rock-salt ScSb [Fm-3m] / PBEsol / Poisson's ratio from the Hill-averaged bulk and shear moduli 0.277 / polycrystalline longitudinal sound velocity 4.649 km/s / isotropic aggregate VS 2.583 km/s / θD from the mean sound velocity 294.8 K
CdHgSTe [Cm], +1.2% shear strain between [010] and [001] / optB88-vdW / strain energy 0.165 meV per atom / shear stress σs 0.144 GPa
trigonal Ni-Li-Cu compound Ni8Li3Cu [P-3m1, No. 164] / PET-OMat-S (machine-learned potential) / θD from the mean sound velocity 435.5 K
orthorhombic CaMgSeS [Amm2, No. 38] / r2SCAN / cell volume per atom 23.9 Å3/atom
phi-AgIn2 [I4/mcm, No. 140], biaxially strained by -3% in the (001) plane / HSE06 / lowest optical phonon frequency at Γ (imaginary shown as negative) 50.50 cm^-1
cubic Sc-Au-Sn compound ScAu4Sn [F-43m, No. 216] / r2SCAN / formation enthalpy -0.24 eV/atom
orthorhombic V-Ru-Rh-Pt compound VRuRhPt [Pmmm, No. 47] / r²SCAN+SOC / cell volume per atom 13.7 Å3/atom
Cd3ZnO4 [Pm], +3.6% shear strain between [001] and [010] / AM05 / theoretical VBM–CBM gap 0.00 eV; vs measured: unstrained Cd3ZnO4 (alloy, Fm-3m): optical gap 2.8 eV
monoclinic CsBeAs (cesium beryllium arsenide) [C2/m, No. 12] / LDA (remark: doubtful) / electron effective mass 0.33 m₀
Sc6Al2CN [Fm-3m], +2.4% uniaxial strain along [111], other dimensions held / PBEsol / ab-plane electron-phonon resistivity at 300 K 23.22 μΩ-cm / phonon resistivity ρph parallel to c at T = 300 K 23.15 μΩ-cm / EPC constant λ 0.106 / electron MFP at 300 K 13.81 nm
orthorhombic W-Ru compound W2Ru [Cmmm, No. 65] / r²SCAN+D3(BJ) / cell volume per atom 15.1 Å3/atom
trigonal Si3C [P-3m1, No. 164], ε_[11-20] = +1%, uniaxial / HSE06 / D(E) averaged from about 0.2 eV below to about 0.2 eV above EF 0.119 states/eV per atom / strain energy 0.656 meV per atom / tension-positive uniaxial stress 1.560 GPa
Zn3N2 [P-3m1] / HSE06 / lowest optical phonon frequency at Γ (imaginary shown as negative) -123.6 cm^-1
trigonal HfTiSe2Te2 [P3m1, No. 156] / HSE06 / theoretical VBM–CBM gap 0.00 eV
CuAl [Pm-3m] / r²SCAN+rVV10 / D(E) averaged from about 0.4 eV below to about 0.4 eV above EF 0.299 states/eV per atom
cubic Rh-Ga compound Rh7Ga [Fm-3m, No. 225], ε_[001] = +2.4%, uniaxial / mBEEF / D(E) averaged from about 0.2 eV below to about 0.2 eV above EF 0.968 states/eV per atom / strain energy 6.331 meV per atom / tension-positive uniaxial stress 6.463 GPa
orthorhombic Ta-Mo-Rh compound Ta6MoRh [Cmmm, No. 65] / r²SCAN+SOC / cell volume per atom 17.0 Å3/atom
LaRhPt [Imma] / PBEsol / compression modulus 161 GPa
monoclinic BiSbSeTe2 [P2/m, No. 10] / BEEF-vdW (remark: without LO-TO splitting) / highest phonon wavenumber at q = 0 (without LO–TO splitting) 161 cm^-1
orthorhombic indium monosulfide (InS) [Pnnm, No. 58] / r²SCAN0 / theoretical VBM–CBM gap 3.08 eV; vs measured: band gap 2.11 eV (orthorhombic, single crystal, 10 K, optical absorption)
MgNi2P2 [I4/mmm] / LDA / D(E) averaged from about 0.2 eV below to about 0.2 eV above EF 0.420 states/eV per atom
Sn4PbGeSi2 [I-4] / PBEsol / D(E) averaged from about 0.4 eV below to about 0.4 eV above EF 0.091 states/eV per atom / polycrystalline shear modulus in the Voigt-Reuss-Hill approximation 28.15 GPa / E_Hill 71.17 GPa / highest zone-center phonon frequency of the computed cell 336.0 cm^-1 / excess enthalpy over a mechanical mixture of I-42d Sn2GeSi and I-42d Sn2PbSi 14.05 meV per atom / Poisson's ratio from the Hill-averaged bulk and shear moduli 0.264
rhombohedral Ga4AlAsSb4 [R3m, No. 160] / HISS (remark: doubtful) / theoretical minimum direct energy gap 0.339 eV
ScRhPt2 [P4/mmm] / PET-MAD-S 1.6 (machine-learned potential) (remark: without LO-TO splitting) / highest phonon wavenumber at q = 0 (without LO–TO splitting) 233 cm^-1
monoclinic Zr6ScGa2N3 (zirconium scandium gallium nitride) [C2/m, No. 12] / PBEsol / D(E) averaged from about 0.4 eV below to about 0.4 eV above EF 0.747 states/eV per atom / polycrystalline shear modulus in the Voigt-Reuss-Hill approximation 55.91 GPa / E_Hill 146.7 GPa / Poisson's ratio from the Hill-averaged bulk and shear moduli 0.312 / polycrystalline longitudinal sound velocity 5.572 km/s / isotropic aggregate VS 2.913 km/s
orthorhombic nickel germanide [Pnma, No. 62], ε_[010] = -1.5%, uniaxial / r2SCAN (remark: doubtful) / strain energy 0.776 meV per atom
TlSe-type InGaTe2 [I4/mcm] / vdW-DF3-opt1 / cell volume per atom 29.1 Å3/atom
W2TaSi2C5 [P3m1] / SevenNet-l3i5 (machine-learned potential) / cell volume per atom 12.2 Å3/atom
CsRb3K2As2 [P3m1], +2% uniaxial strain along [0001] / SevenNet-0 (machine-learned potential) (remark: without LO-TO splitting) / highest phonon wavenumber at q = 0 (without LO–TO splitting) 96 cm^-1
rhombohedral ordered Ge0.25Si0.75 [R-3m, No. 166] / r2SCAN / cell volume per atom 20.7 Å3/atom
monoclinic Hf-Pt-Zn-Hg compound Hf2Pt2ZnHg [C2/m, No. 12] / r²SCAN+SOC / theoretical VBM–CBM gap 0.00 eV
Au2CdI4 [I-42m], on the lattice of Ag2CdI4 / r²SCAN+rVV10 / theoretical minimum direct energy gap 1.177 eV